DFT results

We ran rev-vdW-DF2 on Hf2Sn2PtTe10 (space group #156) and found that its ρ_calc is 7.569 g/cm3, its average nearest-neighbor distance is 2.889 Å, its cell length a is 4.060 Å, its length of lattice vector c is 31.74 Å and its avg. NN distance at the Te site (3 neighbors) is 2.892 Å.
In the lab, Cs2O (R-3m) shows a band gap of 2.0 eV. When Cs2O (space group #166) is calculated with PBE0, the theoretical E_gap is 2.1 eV.
When In2AlGaO6 (space group R3) (+0.8% biaxial strain in the (0001) plane) is calculated with PET-OMAD-S+D3(BJ) (machine-learned potential), the E(ε) − E(0) is 1.702 meV atom⁻¹ and the average in-plane normal stress (+ tensile, − compressive) is 3.173 GPa.
When Heusler FeNi2Si (space group Fm-3m) is calculated with AM05 (remark: doubtful: it includes the strain energy of another functional's geometry), the formation energy is -0.4 eV/atom.
We ran optB88-vdW on BiMnS3 (space group #12) and found that its magnetization M is 0.0 μB per atom.
When Sc5Al2N7 (space group #12) is calculated with DFT (PBE), the formation energy is -1.6 eV/atom.
When Ga2Al2N3Sb (space group #6) (-2.25% (001) biaxial strain) is calculated with PBEsol+D3, the average DOS within approximately ±0.2 eV of the Fermi level is 0.086 states/eV per atom.
We ran DFT (PBEsol) on CaTiB4C4 (space group P4/m) (-3% biaxial strain in the (001) plane) and found that its relative change in the (001) interplanar spacing is 0.517 %.
We ran BLYP on ordered W0.5Mo0.5RuCo2 (space group #38) (+3% (001) biaxial strain) and found that its theoretical E_gap is 0.0 eV.
When HfTa2NbN4 (space group #65) (6 GPa) is calculated with DFT (PBE), the cell length a is 6.245 Å, the lattice constant b is 8.832 Å, the length of lattice vector c is 3.130 Å, the ρ_calc is 13.26 g/cm3, the average nearest-neighbor distance is 2.202 Å and the shortest Nb–neighbor distance in the first coordination shell is 2.220 Å.
We ran DFT (PBE) on CdSc2SnO6 (space group #187) (remark: doubtful: it includes the strain energy of another functional's geometry) and found that its formation energy is -2.1 eV/atom.
When a two-dimensional crystal of ordered Hf0.5Zr0.5SeTe (uniaxial ε = +6% along the shortest lattice translation) is calculated with WC, the average DOS within approximately ±0.2 eV of the Fermi level is 0.079 states/eV per atom.
When a sheet of Ge is calculated with DFT (PBE), the WF is 4.7 eV.
When CaMgMn (space group Pnma) is calculated with DFT (PBE), the formation energy is 0.3 eV/atom.
When Zr5Bi3As (space group #193) is calculated with DFT (PBE), the average DOS within approximately ±0.4 eV of the Fermi level is 0.619 states/eV per atom.
When MnBiS2Cl (space group C2/m) is calculated with SevenNet-0 (machine-learned potential), the compression modulus is 35 GPa.
When a two-dimensional crystal of WReS4 (uniaxial ε = -1% along the shortest lattice translation) is calculated with r2SCAN meta-GGA, the WF is 4.3 eV.
We ran PET-OMat-S (machine-learned potential) on Lu2Pd2Si (space group P4/mbm) and found that its compression modulus is 97 GPa.
When Ba2ZrSnO6 (space group P4/mmm) (-2.4% biaxial strain in the (110) plane) is calculated with DFT (PBEsol) (remark: without LO-TO splitting), the highest-frequency Γ mode without LO–TO splitting is 795 1/cm.
When K2Na4Mn3O6 (space group #15) is calculated with r2SCAN meta-GGA, the largest local magnetic moment (spin contribution) is 4.370 μB.
When TiN (space group Fm-3m) (on the lattice of ZrN) is calculated with DFT (PBE), the average DOS within approximately ±0.2 eV of the Fermi level is 0.613 states/eV per atom and the ⟨v_F⟩ is 5.258 10⁵ m/s.
When unstrained BaZr0.5Ti0.5O3 (alloy, Pm-3m) is measured, the band gap is 3.3 eV (diffuse reflectance). When ordered BaZr0.5Ti0.5O3 (space group #99) (-2% (110) biaxial strain) is calculated with HSEsol, the theoretical E_gap is 3.9 eV.
We ran PBE0@PBE on ordered Mg0.5Hg0.5S5 (space group #12) and found that its theoretical direct band gap is 1.633 eV.
We ran DFT (PBEsol) on VMnB (space group #69) and found that its average DOS within approximately ±0.2 eV of the Fermi level is 0.934 states/eV per atom, its spin polarisation of the electronic states near the Fermi level is -1.30 % and its largest local magnetic moment (spin contribution) is 0.378 μB.